Q: What does DFT-PBEsol give for CoMgO2 (#166)?
A: The density of states within about 0.2 eV of the Fermi energy is 0.676 states/eV per atom, the mean carrier speed at the Fermi energy is 1.279 10⁵ m/s, the spin polarization near E_F is -100 % and the largest atomic spin magnetic moment is 2.557 μB.

Q: What does DFT-PBE give for LiZrNbAg (Pmm2)?
A: The density of states within about 0.2 eV of the Fermi energy is 0.949 states/eV per atom, the Hill-averaged shear modulus G_H is 20.48 GPa and the E_VRH is 56.97 GPa.

Q: What does revPBE give for Au2Mn (#139) (+3% biaxial strain in the (001) plane)?
A: The density of states within about 0.2 eV of the Fermi energy is 0.342 states/eV per atom, the mean carrier speed at the Fermi energy is 7.710 10⁵ m/s, the spin polarization near E_F is -8.52 % and the largest atomic spin magnetic moment is 3.915 μB.
When unstrained Au2Mn (I4/mmm) is measured, the ordered moment is 3.6 μB (powder, for Mn, 0 K, neutron diffraction).

Task: estimate the DFT-PBE result for ReWO6 (#123) (at 10 GPa).
Answer: density of states within about 0.2 eV of the Fermi energy 0.160 states/eV per atom